## KO3 (space group I4/mcm)
PBE results
lattice constant a: 8.836 Å
lattice constant c: 7.161 Å
density: 2.070 g/cm³
mean distance to the nearest neighbour: 1.755 Å
experiment: a = 8.636, c = 7.141 Å (253 K, diffraction)

## RbBe₂BO₃F₂ (space group R32), -2.4% biaxial strain in the (0001) plane
PBEsol results
hole mass (harmonic mean over directions): 1.821 m_e
energy relative to the unstrained cell: 12.16 meV/atom
mean in-plane stress, positive in tension: -6.375 GPa

## RuAl₂ (space group Fddd)
PBEsol results
volume: 13.8 Å³ per atom

## VMoS₅ (space group I4mm), at 2 GPa
PBE results
volume: 29.4 Å³ per atom

## La₆AlSb (space group P4/mmm)
PBEsol results
density: 6.945 g/cm³
mean distance to the nearest neighbour: 3.454 Å
lattice constant a: 4.893 Å
lattice constant c: 9.810 Å
mean distance from the Sb site to its 12 nearest neighbours: 3.471 Å

## YGa₂N₃ (space group P3m1)
MACE-MPA-0+D3(BJ) (machine-learned potential) results
lowest optical phonon at the zone centre (negative if imaginary): -34.54 cm⁻¹

## Hf3ZrN2 (space group Amm2), +1.5% biaxial strain in the (100) plane
PBE results
volume: 16.0 Å³ per atom

## Ag2MnSnS4 (space group I-42m)
MACE-MPA-0 (machine-learned potential) results
elastic constant C44: 19.43 GPa
Poisson's ratio (Hill average): 0.384
longitudinal speed of sound in a polycrystal: 3.924 km/s
transverse speed of sound in a polycrystal: 1.704 km/s
elastic Debye temperature: 198.9 K

## ScAlO₃ (space group R3̄c)
GW (G₀W₀@PBEsol) results
calculated smallest direct gap: 6.423 eV

## Ru₄CoNiAl₆ (space group Cmmm), +1% biaxial strain in the (001) plane
PBEsol results
volume: 12.8 Å³ per atom

## CoNiSi₄ (space group R3̄m)
LDA results
density of states within about 0.4 eV of the Fermi level: 0.210 states/eV per atom

## Sc2PCl3 (space group P4/mmm), -1.5% uniaxial strain along [110]
PET-MAD-S 1.6 (machine-learned potential) results
volume: 22.7 Å³ per atom

## ZrGeO₄ (space group I4̄m2)
HSEsol results
calculated band gap: 4.94 eV

## epsilon-Hf₃N₂, -2% biaxial strain in the (0001) plane
r2SCAN results
lattice constant a: 3.144 Å
lattice constant c: 23.59 Å
density: 13.90 g/cm³
mean distance to the nearest neighbour: 2.249 Å
shortest distance from N to its first shell of neighbours: 2.227 Å
longest distance from N to its first shell of neighbours: 2.283 Å
experiment: unstrained Hf3N2 (ε, R-3m): a = 3.206, c = 23.26 Å (X-ray powder diffraction)

## Co5Ge2Si3 (space group P4/mmm), at 6 GPa
r2SCAN results
net moment: 0.38 μB per atom

## MgZnO2 (space group Cm), +4.5% uniaxial strain along [001]
PBE results
mean electron mass: 0.26 electron masses